Calculated properties

| Crystal | Space group | System | Theory | Remark | Result | measured |
|---|---|---|---|---|---|---|
| beta-In2S3 | - | manganese replacing indium | the study of a defect (r²SCAN, against HSE06's band edges) | - | defect formation enthalpy at mid-gap E_F under the growth conditions most favourable to the defect 0.29 eV; defect formation energy at mid-gap on the lowest-energy site under the most favorable growth conditions 0.27 eV | - |
| YRh5 intermetallic | No. 191 | (11-20) surface plane | r2SCAN | - | specific surface energy 2.01 J m⁻² | - |
| TbTa2Os2 | I4/mmm | (103) surface | PBEsol | - | vacuum work function 3.75 eV | - |
| rubidium iridium oxide Rb2Ir3O8 | No. 166 | - | r2SCAN | - | volume per atom 16.2 A^3/atom | - |
| barium platinum sulfide BaPt2S3 | No. 92 | - | r2SCAN | - | volume per atom 24.0 A^3/atom | volume 23.55 Å³/atom (diffraction) |
| zinc indium gallium oxide Zn2InGaO5 | No. 194 | - | r2SCAN | - | K_0 173 GPa | - |
| TbSbTe | No. 62 | - | r2SCAN | - | elongation of the Wulff shape 1.05; flatness of the equilibrium crystal shape 1.503; percentage of total facet area from the dominant form in the equilibrium morphology 41 %; mean specific surface energy of the Wulff polyhedron 0.51 J m⁻²; 5 nm particle formation energy -1.184 eV atom⁻¹; equilibrium morphology sphericity 0.88 | - |
| barium lead nickel fluoride Ba8PbNi7F32 | No. 1 | - | r²SCAN+U | the magnetic order is undecided | net magnetic moment μ 0.04 Bohr magnetons per atom | - |
| Lu3Fe2Ge7 | Cmmm | - | r2SCAN | - | theoretical band gap 0.00 eV | - |
| SrLaO2(O2) | Cm | - | r²SCAN+rVV10 | - | volume per atom 16.3 A^3/atom | - |
| α-Sc | - | (10-13) surface plane | r2SCAN | - | vacuum work function 3.10 eV | Sc (P63/mmc): work function 3.5 eV |
| Mg2GeSiN4 | Pmn21 | interstitial F | the study of a defect (r²SCAN, against HSE06's band edges, with one trapped carrier's self-interaction removed) | - | defect formation enthalpy at mid-gap E_F under the growth conditions most favourable to the defect 3.36 eV; interstitial formation energy at mid-gap (elemental reference) -1.99 eV | - |
| ordered Hg0.25Zn0.75S | No. 31 | - | r²SCANh | - | formation enthalpy -0.82 eV atom⁻¹ | - |
| strontium rhodium silicide Sr2Rh2Si | No. 15 | neutral strontium monovacancy | r2SCAN | - | total magnetic moment change ΔM upon vacancy formation 0.00 Bohr magnetons | - |
| tetragonal GdSi2 | - | (105) surface plane | r2SCAN | - | specific surface energy 0.65 J m⁻² | - |
| magnesium iron palladium oxide MgFe2PdO6 | No. 146 | - | r²SCAN+U | - | mass per unit volume 5.45 g/cm3; energy above the convex hull of competing phases 34 meV atom⁻¹ | - |
| CuZn2GaTe4 | I-42m | neutral Te vacancy | r2SCAN | - | total magnetic moment change ΔM upon vacancy formation 0.00 Bohr magnetons | - |
| In2GeSe | No. 122 | - | r²SCANh | - | volume per atom 29.4 A^3/atom | - |
| BaMg11Ag | C2/m | - | r2SCAN | - | mass per unit volume 2.67 g/cm3; energy above the convex hull of competing phases 17 meV atom⁻¹; cohesive energy (E_coh) 1.90 eV atom⁻¹; electronic density of states at the Fermi level N(E_F) 0.45 per eV per atom | - |
| Ba2Pb(AsO4)2 | R-3m | - | r2SCAN | - | volume per atom 15.4 A^3/atom | - |
| lithium niobium nitride LiNbN2 | No. 166 | - | HSE06 | - | theoretical band gap 1.80 eV | - |
| HfZrO | P21/c | (011) surface | r2SCAN | on (011), with the saddle 2.98 eV below the gas | energy barrier for dissociating gaseous N2 on the surface (r²SCAN) 0.00 eV | - |
| gallium aluminum nitride Ga2AlN3 | No. 44 | neutral aluminum monovacancy | r²SCAN with the RPA's correction | - | Al vacancy formation energy with RPA correction 10.16 eV | - |
| NiZn3 intermetallic | No. 139 | - | r2SCAN | - | mass per unit volume 8.42 g/cm3; energy above the convex hull of competing phases 33 meV atom⁻¹; cohesive energy (E_coh) 2.44 eV atom⁻¹; electronic density of states at the Fermi level N(E_F) 0.26 per eV per atom | - |
| PrCuGe2 | Cmcm | - | r²SCAN+rVV10 | - | G-modulus 49 GPa; Young's modulus E 126 GPa | - |
| SrMg5 intermetallic | No. 191 | (11-20) surface plane | r2SCAN | - | specific surface energy 0.74 J m⁻² | - |
| Gd3InTa12O36 | Cm | - | HSE06 | - | theoretical energy gap including spin-orbit interaction 4.75 eV | - |
| SbO(PO4) | C2/c | (11-2) surface | HSE06, as a correction to r²SCAN+rVV10 | - | HSE06 ionization potential 9.23 eV; electron affinity χ calculated with HSE06 4.33 eV | - |
| WGa15Ge4Sb8Te4 | No. 8 | - | r²SCAN+rVV10 | - | formation enthalpy -0.09 eV atom⁻¹ | - |
| Sc2AlHf2N3 | P63/mmc | - | r2SCAN | the magnetic order is undecided | largest site-resolved magnetic moment 0.05 Bohr magnetons; saturation magnetization 0.04 T; absolute DOS spin polarization at E_F 25 % | - |
| yttrium manganese tungsten oxide YMnW2O8 | No. 3 | - | r²SCAN+U | the magnetic order is undecided | largest site-resolved magnetic moment 4.20 Bohr magnetons; saturation magnetization 0.33 T; energy change from FM to the most stable non-FM ordering -7 meV per magnetic atom | - |
| FeB-type ZrGe | - | (211) surface plane | r²SCAN+rVV10 | - | specific surface energy 1.72 J m⁻² | - |